Computed values

With DFT (r2SCAN), we obtain for Hg2InBi5 (Cm) a volume of 31.2 Å³/atom.
With PBE0-1/3, we obtain for InAlPSb (P2221) a volume of 26.8 Å³/atom.
With rVV10, we obtain for C8H10N14O4 (P-1) ((001) biaxial strain, ε = -1%) a volume of 9.6 Å³/atom. Experimentally, unstrained C8H10N14O4 (P-1) has a volume of 9.96 Å³/atom (150 K, diffraction).
Calculations on Mg2AuCu3 (R-3m) with PET-OMat-S (machine-learned potential) yield a volume of 15.6 Å³/atom.
With DFT-PBEsol, we obtain for SrCuMnGe2 (I-4m2) ([001] axis strained uniaxially by +1%) a volume of 18.6 Å³/atom.
With r2SCAN+SOC, we obtain for C54 titanium digermanide (Fddd) ((010) biaxial strain, ε = -0.5%) a volume of 15.7 Å³/atom. Experimentally, unstrained TiGe2 (Fddd) has a volume of 15.97 Å³/atom (diffraction).
Calculations on Zr4PtCu (I422) with BEEF-vdW yield a volume of 20.0 Å³/atom.
Calculations on langasite-type Sr3Fe3Si2NbO14 (moments aligned in the same direction) with DFT (LDA) (remark: doubtful: the cell isn't fully relaxed) yield a volume of 12.8 Å³/atom.